Simulation summary

Calculations on η-AuSn<sub>4</sub> in Ccce (+0.8% uniaxial strain along [001]) with MACE-MPA-0 (machine-learned potential) yield a volume of 26.3 Å³ per atom. When unstrained AuSn4 (Aea2) is measured, the volume is 24.84 Å³/atom (diffraction).
With PET-MAD-S 1.6+D3(BJ) (machine-learned potential), we obtain for orthorhombic SiS<sub>2</sub> in Ibam (+3% uniaxial strain along [100]) a volume of 24.8 Å³ per atom. Measurements on unstrained SiS2 (Ibam) find a volume of 24.96 Å³/atom (diffraction).
With PET-OMat-S (machine-learned potential), we obtain for monoclinic In<sub>3</sub>GaAsSb<sub>3</sub> in Pm a volume of 33.2 Å³ per atom.
With r2SCAN+SOC, we obtain for orthorhombic intermetallic V<sub>3</sub>Rh<sub>5</sub> in Amm2 a volume of 13.4 Å³ per atom.
With LDA, we obtain for Mg2Zn2STe3 in Pmm2 (+3% uniaxial strain along [100]) a volume of 27.7 Å³ per atom.
Calculations on orthorhombic intermetallic HfRhNiCu in Pmmm (-0.8% biaxial strain in the (001) plane) with r2SCAN+rVV10 yield a volume of 13.5 Å³ per atom.
With r2SCAN, we obtain for rhombohedral Mg<sub>2</sub>GaBiO<sub>6</sub> (magnesium gallium bismuth oxide) in R3 a volume of 10.9 Å³ per atom.
Calculations on CsRbTe in F-43m with PBEsol yield a volume of 53.7 Å³ per atom.
Calculations on zinc-blende HgTe (+0.5% biaxial strain in the (110) plane) with r2SCAN yield a volume of 35.7 Å³ per atom. When unstrained HgTe (F-43m) is measured, the volume is 33.50 Å³/atom (diffraction).
Calculations on monoclinic SrY<sub>2</sub>F<sub>8</sub> (strontium yttrium fluoride) in C2/m with vdW-DF-cx yield a volume of 13.2 Å³ per atom.
Calculations on SrHfV2O8 in P-3m1 with r2SCAN yield a volume of 15.6 Å³ per atom.
With BLYP, we obtain for Al5P3NSb in R3m a volume of 21.1 Å³ per atom.
Calculations on trigonal intermetallic Pd<sub>2</sub>Cd<sub>3</sub> in P-3m1 with HSE06 yield a volume of 20.0 Å³ per atom.
With HSE06, we obtain for cubic FeGaGe (iron gallium germanide) in F-43m a volume of 14.6 Å³ per atom.
Calculations on trigonal CaV<sub>2</sub>PdO<sub>8</sub> (calcium vanadium palladium oxide) in P-3 with r2SCAN yield a volume of 13.3 Å³ per atom.
Calculations on rhombohedral Sc<sub>2</sub>Bi<sub>3</sub>Sb<sub>3</sub>S<sub>12</sub> in R3 with PBEsol yield a volume of 25.2 Å³ per atom.
Calculations on tetragonal intermetallic AlLaCu in P4/nmm with PBEsol yield a volume of 20.3 Å³ per atom.
With HSE06, we obtain for monoclinic CdHg<sub>2</sub>ZnTe<sub>4</sub> (cadmium mercury zinc telluride) in Cm a volume of 33.7 Å³ per atom.
With r2SCAN-L, we obtain for Ca2SSe in R-3m a volume of 24.2 Å³ per atom.
Calculations on cubic YPtSb (yttrium platinum antimonide) in F-43m with PBEsol yield a volume of 23.2 Å³ per atom. In the lab, it shows a volume of 23.05 Å³/atom (diffraction).
Calculations on NaTbO2 in I41/amd with LDA+U yield a volume of 13.2 Å³ per atom.
Calculations on Ba4Zn4SiGePb2 in Imm2 with SevenNet-l3i5 (machine-learned potential) yield a volume of 31.2 Å³ per atom.
Calculations on WC-type TaC in P-6m2 with PBEsol yield a volume of 11.3 Å³ per atom. In the lab, TaC (Fm-3m) shows a volume of 11.04 Å³/atom (diffraction).
With PET-MAD-S 1.6 (machine-learned potential), we obtain for orthorhombic Cu<sub>3</sub>TaS<sub>2</sub>Te<sub>2</sub> in Cmm2 (+3% uniaxial strain along [010]) a volume of 24.0 Å³ per atom.